When Li₃Yb₃BiSb₂ (lithium ytterbium bismuth antimonide) [#189] is calculated with r2SCAN meta-GGA, the B_0 is 40 GPa.
When tetragonal AgO is calculated with DFT (PBE), the B_0 is 68 GPa.
We ran r2SCAN meta-GGA on Nb4Al4Si2C9 [P-3m1] and found that its B_0 is 232 GPa.
We ran r2SCAN meta-GGA on CaRh₂As₂ (calcium rhodium arsenide) [#139] and found that its B_0 is 105 GPa.
When intermetallic NbZn [#123] is calculated with r2SCAN meta-GGA, the B_0 is 157 GPa.
When Ca₃Os₂Ga₂Si₄ (calcium osmium gallium silicide) [#71] is calculated with r2SCAN meta-GGA, the B_0 is 92 GPa.
We ran r2SCAN+U on Pt₂CrO₆ (platinum chromium oxide) [#136] and found that its B_0 is 251 GPa.
We ran r2SCAN+rVV10 on RbTi₂O₃N [#2] and found that its B_0 is 88 GPa.
When CsNa₅O₃ (cesium sodium oxide) [#129] is calculated with DFT (PBE), the B_0 is 13 GPa.
When VReB (vanadium rhenium boride) [#63] is calculated with r2SCAN meta-GGA, the B_0 is 328 GPa.
When intermetallic Mg₃Pd₄Pt₂Cu₃ [#115] (spin polarization neglected) is calculated with r2SCAN meta-GGA, the B_0 is 147 GPa.
When Sc₅B₆C₆ [#162] is calculated with DFT (PBE), the B_0 is 212 GPa.
When ordered Na₀.₇₅Li₀.₂₅Br [#36] is calculated with DFT (PBE), the B_0 is 18 GPa.
We ran r2SCAN meta-GGA on SrHI [P4/nmm] and found that its B_0 is 16 GPa.
We ran r2SCAN meta-GGA on Zr₂BS MAX phase (spin polarization neglected) and found that its B_0 is 148 GPa.
We ran r2SCAN meta-GGA on GdScTiB₆ (gadolinium scandium titanium boride) [#183] and found that its B_0 is 198 GPa.
As measured, Ti (P6/mmm) has a bulk modulus of 111 GPa (polycrystal, resonant ultrasound). When Ti [P6/mmm] is calculated with r2SCAN meta-GGA, the B_0 is 119 GPa.
We ran r2SCAN+rVV10 on KNi₂Te₂ (potassium nickel telluride) [#139] and found that its B_0 is 41 GPa.
We ran r2SCAN meta-GGA on W2Co2SiP [Cmcm] and found that its B_0 is 305 GPa.
When Tl₂Hg₃S₄ (thallium mercury sulfide) [#5] is calculated with r2SCAN+rVV10, the B_0 is 21 GPa.
We ran r2SCAN meta-GGA on ZrW2 [P63/mmc] (no spin) and found that its B_0 is 221 GPa.
We ran r2SCAN meta-GGA on D022 Pd₃In and found that its B_0 is 161 GPa.
We ran r2SCAN+U on BeNiMnO₄ (beryllium nickel manganese oxide) [#62] and found that its B_0 is 213 GPa.
When Nb₂NH [#194] is calculated with r2SCAN meta-GGA, the B_0 is 259 GPa.
We ran r2SCAN meta-GGA on GdBi(PO₄)₂ [#119] and found that its B_0 is 136 GPa.
We ran r2SCAN meta-GGA on ThWOs2 [R-3m] and found that its B_0 is 225 GPa.
We ran r2SCAN meta-GGA on YBe₂Si₂ (yttrium beryllium silicide) [#139] (spin polarization neglected) and found that its B_0 is 102 GPa.
As measured, Na3P (hexagonal Na3As-type, P63/mmc) has a bulk modulus of 26.5 GPa (powder, 300 K, XRD pressure-volume data). We ran r2SCAN+rVV10 on Na₃P (sodium phosphide) [#225] and found that its B_0 is 31 GPa.
We ran r2SCAN meta-GGA on intermetallic Gd₂RhIr [#225] and found that its B_0 is 121 GPa.
When GdAu₆Si₂ (gadolinium gold silicide) [#123] is calculated with DFT (PBE), the B_0 is 114 GPa.
We ran r2SCAN meta-GGA on intermetallic Sc₃MgRu₂ [#123] and found that its B_0 is 85 GPa.
We ran r2SCAN meta-GGA on intermetallic Ni₂VGa [#225] and found that its B_0 is 206 GPa.